Calculated properties

crystal	space group	case	theory	remark	highest phonon wavenumber at q = 0 (without LO–TO splitting) [1/cm]	experiment
La6MoO12	#148	at 8 GPa	PBEsol	without LO-TO splitting	747	-
antiperovskite Ni3ZnC	-	-0.8% biaxial strain in the (001) plane	CHGNet 0.3.0 (machine-learned potential)	without LO-TO splitting	453	-
MoMn2Pt	P4/mmm	-	PBEsol	without LO-TO splitting	252	-
hexagonal diamond elemental silicon	-	-0.5% uniaxial strain along [0001]	GFN1-xTB (tight binding)	without LO-TO splitting	441	unstrained Si (4-layer polytype, P63/mmc): highest zone-centre phonon = 516 cm⁻¹ (powder, Raman at room temperature)
zircon-type calcium chromate(VI)	-	-	r²SCAN	without LO-TO splitting	961	-
Rh2PdZn3	P4/mmm	-0.5% biaxial strain in the (100) plane	PBEsol	without LO-TO splitting	233	-
Mo2CoB2	Immm	+1% biaxial strain in the (001) plane	HSE06	without LO-TO splitting	623	-
Ti3SO5	#157	-	GFN1-xTB (tight binding)	without LO-TO splitting	525	-
SrRhSn	#129	-	SevenNet-l3i5 (machine-learned potential)	without LO-TO splitting	166	-
YAgSe2	P212121	-	r²SCAN	without LO-TO splitting	226	-
NiCuP2	#164	-	PET-OMat-S (machine-learned potential)	without LO-TO splitting	316	-
MnMgC2O6	#148	-	HSE06	without LO-TO splitting	1482	-